Calculated properties

crystal	symmetry	case	theory	remark	result	expt.
ScMn4Al8	I4/mmm	-	r²SCAN	-	volume 14.9 Å³/atom	volume = 14.99 Å³/atom (diffraction)
Ba3InAs3	Pnma	-	r²SCAN+rVV10	-	density 5.36 g/cm³; energy above competing phases -36 meV/atom; cohesive energy 3.88 eV/atom	-
hexagonal Sm(OH)3	-	-	HSE06	4f levels left out	calculated least direct gap 5.50 eV	-
SrIrIn2	Cmcm	-	r²SCAN	-	spin polarisation of the current, negative for the minority spin 0.00 %; lowest plasma frequency of any direction 2.82 eV; highest plasma frequency of any direction 4.76 eV; resistivity times mean free path 17.6 10⁻¹⁶ Ω m²; resistivity times mean free path, along the best axis 13.2 10⁻¹⁶ Ω m²; resistivity times mean free path, along the worst axis 34.8 10⁻¹⁶ Ω m²	-
YMgAg	P-62m	-	r²SCAN	-	resistivity at 300 K of a square wire 8 nm wide in r2SCAN, with any correction for spin-orbit coupling 28.0 μΩ cm; Drude lifetime of the electrons at 300 K in r2SCAN, with any correction for spin-orbit coupling 9.7 fs; phonon-limited resistivity at 77 K by Ziman's formula 6.59 μΩ cm; plasma energy in r2SCAN, with any correction for spin-orbit coupling 3.85 eV; rise of the phonon-limited resistivity with temperature at 300 K in r2SCAN, with any correction for spin-orbit coupling 0.350 % per K; ratio of the highest to the lowest resistivity by direction in r2SCAN, with any correction for spin-orbit coupling 1.97	-
Cu2HgSiTeS3	Cm	-	r²SCAN	-	electron-phonon coupling λ with 0.1 holes per atom in r2SCAN 0.25; logarithmic mean energy of the phonons that couple with 0.1 holes per atom in r2SCAN 12.7 meV; superconducting temperature by anisotropic theory with 0.1 holes per atom in r2SCAN 0.0 K; superconducting temperature with 0.1 holes per atom in r2SCAN 0.0 K	-
ZrGe4O10	P-1	-	Meep, on r²SCAN with the gap of HSE06	-	efficiency of a flat lens's zone at 633 nm 25.3 %	-
LaBiO2I2	P4mm	-	HSE06	-	calculated band gap 2.33 eV	-
niobyl phosphate	P4/n	-	r²SCAN	-	electronic permittivity 3.81; lowest optical vibration at Γ 69 cm⁻¹; highest vibration at Γ, with the longitudinal shift 1227 cm⁻¹	-
Sc5Se6	C2/m	-	r²SCAN	-	coherence length without defects in r2SCAN 2063 nm; London penetration depth without defects in r2SCAN 59 nm; product of λ and the phonons' mean square energy in r2SCAN 168 meV²; logarithmic mean energy of the phonons that couple in r2SCAN 18.8 meV	-
BaIn2Sb4	Pnma	-	r²SCAN+rVV10	-	calculated least direct gap 0.49 eV	band gap = 0.1 eV (approximate)
NbPtGe	Pnma	-	r²SCAN	-	rise of the highest Raman-active line for 1% of linear compression 14.46 cm⁻¹	-
SrBi2Te4	R-3m	temperature: 600, bands: hse06, doping: 19	r²SCAN's bands fitted to HSE06's (with spin-orbit coupling)	-	band gap of the bands used, in HSE06 with spin-orbit coupling, negative for an overlap 0.33 eV	-
BiTeSe3 (113)	P21/m	-	r²SCAN+rVV10	-	work function 4.40 eV	-
Ti2Si3	Fmmm	-	r²SCAN	-	spin polarisation of the current, negative for the minority spin 0.00 %; lowest plasma frequency of any direction 2.11 eV; highest plasma frequency of any direction 2.63 eV; resistivity times mean free path 36.1 10⁻¹⁶ Ω m²; resistivity times mean free path, along the best axis 29.4 10⁻¹⁶ Ω m²; resistivity times mean free path, along the worst axis 43.6 10⁻¹⁶ Ω m²	-
Fe2Be (310)	I4/mcm	-	r²SCAN	-	surface energy 2.59 J/m2	-
SrPd3O6	Cmmm	-	r²SCAN	-	net magnetic moment 0.00 μB/atom	-
Mg2InSbO6	R3	temperature: 300, grain: 20	Boltzmann equation in r²SCAN	-	mean lattice thermal conductivity at 300 K by the Boltzmann equation in r2SCAN 10.31 W/(m K); lattice thermal conductivity in its worst direction at 300 K by the Boltzmann equation in r2SCAN 10.20 W/(m K); ratio of the best direction's lattice thermal conductivity to the worst's at 300 K by the Boltzmann equation in r2SCAN 1.03; mean width of the phonons, as a share of their frequency, at 300 K by the Boltzmann equation in r2SCAN 1.30 %; share of the lattice thermal conductivity that is tunnelling between modes at 300 K by the Boltzmann equation in r2SCAN 2.00 %; mean lattice thermal conductivity in r2SCAN at 300 K in grains of 20 nm 2.93 W/(m K)	-
Hf4AlSi (310)	I422	-	r²SCAN+rVV10	-	surface energy 2.52 J/m2	-
Ba2NF	R-3m	temperature: 300, carriers: electrons, doping: 19	AMSET in r²SCAN with spin-orbit coupling	-	mobility of electrons at 300 K by AMSET 18 cm²/(V s); Seebeck coefficient with 10¹⁹ electrons per cm³ at 300 K by AMSET -270 μV/K; peak power factor with electrons at 300 K by AMSET 19.2 μW/(cm K²)	-
Zr2MoO6	P-1	-	r²SCAN+U	-	bulk modulus 229 GPa	-
dicalcium germanide	Pnma	-	r²SCAN+rVV10	-	formation energy -0.74 eV/atom	-
Ba2PbCeO6	P21/c	-	r²SCAN+rVV10	-	net magnetic moment 0.00 μB/atom	-
Pr2WC2	P42/mnm	-	r²SCAN, from the optical spectrum	-	plasma energy of the free electrons 2.38 eV	-
wurtsalt ZnZrN2	-	-	r²SCAN	-	lattice thermal conductivity along a at 300 K by the Boltzmann equation in r2SCAN 8.31 W/(m K); lattice thermal conductivity along b at 300 K by the Boltzmann equation in r2SCAN 8.31 W/(m K); lattice thermal conductivity along c at 300 K by the Boltzmann equation in r2SCAN 7.46 W/(m K); free path beyond which half of the heat is carried at 300 K by the Boltzmann equation in r2SCAN 20.9 nm; mean lattice thermal conductivity with one isotope of each element at 300 K by the Boltzmann equation in r2SCAN 8.21 W/(m K); share of the heat-carrying phonons' scattering that is by four-phonon collisions at 300 K by the Boltzmann equation in r2SCAN 10.0 %	-
Nd2Mn3CuGe4	P-4m2	-	r²SCAN+DMFT at 600 K with a fixed double counting	-	resistivity's change with a tenth of the assumed scattering rate 0.00 %; paramagnet's power factor at 600 K by DMFT 0.0 μW/(cm K²); paramagnet's electronic thermal conductivity at 600 K by DMFT 5.6 W/(m K)	-
hexagonal gadolinium(III) hydroxide	-	-	r²SCAN	-	bulk modulus 79 GPa	-
indium monoxide	I4/mmm	temperature: 300, mass of: O, mass: 79.0	Boltzmann equation in r²SCAN+rVV10, with O's mass set to 79	-	mean lattice thermal conductivity at 300 K by the Boltzmann equation in r2SCAN, with one element's mass changed 17.83 W/(m K); lattice thermal conductivity in its best direction at 300 K by the Boltzmann equation in r2SCAN, with one element's mass changed 20.13 W/(m K); lattice thermal conductivity in its worst direction at 300 K by the Boltzmann equation in r2SCAN, with one element's mass changed 13.22 W/(m K); ratio of the best direction's lattice thermal conductivity to the worst's at 300 K by the Boltzmann equation in r2SCAN, with one element's mass changed 1.52; mean lattice thermal conductivity with one isotope of each element at 300 K by the Boltzmann equation in r2SCAN, with one element's mass changed 17.85 W/(m K); mean width of the phonons, as a share of their frequency, at 300 K by the Boltzmann equation in r2SCAN, with one element's mass changed 1.28 %	-
Hg3TeS2	Fdd2	-	HSE06	-	calculated least direct gap 0.11 eV	-
Rh2SnSi	Pmmn	-	r²SCAN	-	shear modulus 72 GPa; Young's modulus 188 GPa	-
Ba2Zn3As2O2 (103)	I4/mmm	-	r²SCAN	-	surface energy 0.67 J/m2	-
HgCrTeO6	C2/c	-	r²SCAN	-	largest atomic moment 1.65 μB; magnetisation 0.00 T; lead of parallel spins over the best other order -5 meV per magnetic atom	-